Simulation summary

LaSn (space group Cmcm) by r2SCAN meta-GGA -> mean Bader charge (La) 1.31 e, mean Bader charge (Sn) -1.31 e
Mn4RhPd3 (space group #47) by r2SCAN meta-GGA -> electrons per atom (filled shells, Mn 3d) 5.4, band centre from the Fermi level (filled shells, Mn 3d) -3.20 eV, electrons per atom (filled shells, Rh 4d) 8.5, band centre from the Fermi level (filled shells, Rh 4d) -2.21 eV, electrons per atom (filled shells, Pd 4d) 9.4, band centre from the Fermi level (filled shells, Pd 4d) -3.23 eV
CsScSe4 (space group #125) by r²SCAN+rVV10 -> volume 27.2 Å³/atom
Hf3Pd7 (space group #12) by r2SCAN meta-GGA -> plasma frequency 2.57 eV, rms Fermi velocity 2.82 ×10⁵ m/s, resistivity times mean free path 26.3 ×10⁻¹⁶ Ω m², lowest plasma frequency 1.38 eV, highest plasma frequency 3.17 eV, resistivity times mean free path along best axis 18.4 ×10⁻¹⁶ Ω m²
TiAu6Al2 (space group #69) by r2SCAN meta-GGA -> electrons per atom (filled shells, Ti 3d) 2.9, band centre from the Fermi level (filled shells, Ti 3d) -2.42 eV, electrons per atom (filled shells, Au 5d) 9.6, band centre from the Fermi level (filled shells, Au 5d) -5.33 eV, electrons per atom (filled shells, Al 3p) 2.5, band centre from the Fermi level (filled shells, Al 3p) -4.62 eV
Cu2Au6Sn (space group #12) by r2SCAN meta-GGA -> volume 17.0 Å³/atom
full-Heusler Ni2ZrIn by r2SCAN meta-GGA -> mean Bader basin volume (Ni) 15.2 Å³, mean Bader basin volume (Zr) 13.6 Å³, mean Bader basin volume (In) 17.6 Å³
ThMn12-type YFe12 (space group I4/mmm) by r2SCAN meta-GGA -> field gradient Vzz (Y) 1.61 ×10²¹ V/m², field gradient's asymmetry (Y) 0.00
2H beta-CuSCN by r2SCAN meta-GGA -> bulk over shear modulus 3.22, longitudinal sound speed 5.01 km/s, transverse sound speed 2.35 km/s, mean sound speed 2.64 km/s, Debye temperature 306 K, minimum lattice thermal conductivity 0.82 W/(m K)
SrMgPd2Zn2 (space group #164) by r2SCAN meta-GGA -> field gradient Vzz (Zn) 4.41 ×10²¹ V/m², field gradient's asymmetry (Zn) 0.00, quadrupole coupling size (Zn) 13.0 MHz, highest NQR line (Zn) 3.90 MHz
In2O3 (space group #62) by r²SCAN shifted to the HSE06 gap -> refractive index at 589 nm (along a) 2.45, refractive index at 589 nm (along b) 2.37, refractive index at 589 nm (along c) 2.40; vs expt.: In2O3 (Ia-3): refractive index = 2.0778 (at 643.8 nm, minimum-deviation prism), refractive index = 2.043 (single crystal, at 800 nm)
PdPt5 (space group #65) by r2SCAN meta-GGA -> states at Fermi level with spin-orbit coupling 1.16 per eV per atom
Sr3ScRu2O9 (space group #164) by r2SCAN meta-GGA -> bulk modulus 175 GPa
HgWO3F2 (space group #11) by r2SCAN meta-GGA -> electrons per atom (filled shells, Hg 5d) 9.7, band centre from the valence band top (filled shells, Hg 5d) -4.44 eV, electrons per atom (filled shells, W 5d) 3.0, band centre from the valence band top (filled shells, W 5d) -4.14 eV, electrons per atom (filled shells, O 2p) 4.9, band centre from the valence band top (filled shells, O 2p) -2.39 eV
Li2HfZrIr2Ge2 (space group #115) by r2SCAN meta-GGA -> electrons per atom (filled shells, Hf 5d) 3.2, band centre from the valence band top (filled shells, Hf 5d) -2.36 eV, electrons per atom (filled shells, Zr 4d) 3.2, band centre from the valence band top (filled shells, Zr 4d) -2.22 eV, electrons per atom (filled shells, Ir 5d) 8.0, band centre from the valence band top (filled shells, Ir 5d) -2.89 eV
EuHCl (space group #129) by r²SCAN+U -> mean spins with what they induce (Eu) 6.99 μB